Calculated properties

crystal  space group  system  theory  remark  result  experiment
BAlAsSb  R3m  at 4 GPa  DFT (PBEsol)  -  volume 18.1 Å³/atom  -
InGa5P6  Cm  -  DFT (PBE)  -  electron effective mass 0.15 m_e  -
Be  P63/mmc  +1.6% biaxial strain in the (0001) plane, other dimensions held  DFT (PBEsol)  -  density of states within about 0.2 eV of the Fermi level 0.070 states/eV per atom; energy relative to the unstrained cell 3.311 meV/atom; mean in-plane stress, positive in tension 5.164 GPa  -
SrTiO3  P4mm  +0.8% biaxial strain parallel to (001)  r2SCAN meta-GGA  -  calculated smallest direct gap 2.616 eV  unstrained SrTiO3 (perovskite, Pm-3m): smallest direct gap 3.75 eV (ellipsometry)
Cu2PbGeS4  I-4  biaxially strained by +2.4% in the (001) plane, cell otherwise fixed  r2SCAN meta-GGA  -  lowest optical phonon at the zone centre (negative if imaginary) 47.00 cm⁻¹  -
α-quartz SiO2  P3121  +1.5% biaxial strain parallel to (0001)  PET-OMAD-S (machine-learned potential)  -  lowest optical phonon at the zone centre (negative if imaginary) 113.2 cm⁻¹  -
HfPtSe4  P2/m  +0.8% biaxial strain parallel to (100)  PBE+D3(BJ)  -  longest distance from Pt to its first shell of neighbours 2.582 Å; strain normal to the (100) plane -0.751 %  -
CdHgS2  P-4m2  +6.75% shear, axes [110] and [001]  DFT (PBEsol)  -  energy relative to the unstrained cell 8.982 meV/atom; shear stress 1.704 GPa  -
Si5C3Ge2  R3m  +1% biaxial strain parallel to (0001)  PET-OMAD-S (machine-learned potential)  -  volume 14.0 Å³/atom  -
GeSb2Se2Te2  I-4m2  -  DFT (PBE)  -  formation energy -0.06 eV/atom  -
ScBi2AlO6  R3  +2% biaxial strain parallel to (0001)  DFT (PBE)  doubtful  hole mass (harmonic mean over directions) 2.404 m_e  -
PdS2  Pbca  -  r²SCAN+rVV10  -  calculated band gap 0.00 eV  band gap 0.7 eV
alpha-Sn  Fd-3m  +0.75% biaxial strain in the (001) plane  r²SCAN+SOC  -  density of states within about 0.2 eV of the Fermi level 0.043 states/eV per atom  -
VMoCl4  P2/m  -  rev-vdW-DF2  -  formation energy -0.91 eV/atom  -
Ti  Fm-3m  +1.6% uniaxial strain parallel to [110]  GFN1-xTB (tight binding)  -  volume 18.4 Å³/atom  unstrained Ti (P63/mmc): volume 17.66 Å³/atom (diffraction)
MgPb  Pmma  -  DFT (PBE)  -  volume 26.8 Å³/atom  -